Crystal, Symmetry, Case, Theory, Formation energy [eV per atom], experimental value
lanarkite-type Pb2MoO5, -, -, r2SCAN meta-GGA, -1.80, "formation enthalpy = -1274 kJ/mol (298.15 K, solution calorimetry)"
Sc2InGa, P4/mmm, -, r2SCAN meta-GGA, -0.59, -
Ag1 Cl7 Ta1, P1, -, r2SCAN+rVV10, -1.27, -
F6 Mg1 Sn1, Fm-3m, -, DFT-LDA, -3.09, -
Ge1 Ir1 Na2 O6, R3, -, r2SCAN meta-GGA, -1.45, -
Hg1 I5 K3, Cmc2_1, -, r2SCAN+rVV10, -1.20, -
alpha-NaFeO2, -, -, r2SCAN+U, -1.80, "formation enthalpy = -1.81 eV/atom (trigonal, 298 K)"
Br4 O8 Si5, I-4, -, r2SCAN meta-GGA, -2.35, -
Fe5 Ti1, F-43m, -, r2SCAN meta-GGA, -0.10, -
Cu1 P2 Y1, P4/nmm, -, r2SCAN meta-GGA, -0.99, -
As2 K1 Mn2, I4/mmm, -, r2SCAN meta-GGA, -0.62, -
Co1 F8 Mn1, C2/m, -, r2SCAN+U, -2.00, -
chalcopyrite ZnSiSb2, -, -, HSE06 hybrid DFT, -0.04, -
Ag2CdGeS4, Pmn21, -, r2SCAN meta-GGA, -0.45, -
Cl2 I1 O3 Tm3, C2/m, -, DFT (PBE), -2.98, -
Fe4 O5, Cmcm, -, r2SCAN+U, -1.52, -
La2CuCrO6, R-3, -, r2SCAN+rVV10, -2.77, -
Eu1 Ge2 Ru2, I4/mmm, -, r2SCAN meta-GGA, -0.61, -
Al1 Ba1 Ge1 H1, P3m1, -, DFT (PBE), -0.53, -
ScMgRuAu, F-43m, -, r2SCAN meta-GGA, -0.50, -
Fe2V4O13, P4/m, -, r2SCAN+U, -2.10, -
wolframite-type MnMoO4, P2/c, -, r2SCAN+rVV10, -2.20, "MnMoO4 (C2/m): formation enthalpy = -1192 kJ/mol, or -2.059 eV/atom (298 K)"
Br1 Cl1 Eu1, Pnma, -, r2SCAN+rVV10, -2.62, -
Y4AuHg3, P4/mmm, -, r2SCAN meta-GGA, -0.67, -
Ra2SiS4, Pnma, -, r2SCANh, -1.82, -
Ga2 Mo1 Ni2 Zr1, P-62m, -, DFT (PBE), -0.37, -
Ga2Si2Te5, F-43m, -, DFT (PBE), -0.15, -
As1 Fe1 Zr1, P-62m, -, DFT-LDA, -0.82, -
U(BH4)4, I422, -, r2SCAN+rVV10, -0.14, -
K17 Pb2, C2/m, -, r2SCAN meta-GGA, -0.06, -
AlCrVO7, P-1, no spin, r2SCAN meta-GGA, -2.34, -
RuWN2, R3m, -, rev-vdW-DF2, 0.06, -